InGa2As3 (Imm2), +1% biaxial strain in the (010) plane by rev-vdW-DF2 -> V/N 26.0 Å³/atom
LiF, under 10 GPa by DFT (r2SCAN) -> V/N 7.1 Å³/atom; vs experiment: LiF (Fm-3m) at ambient pressure: volume 8.17 Å³/atom (diffraction)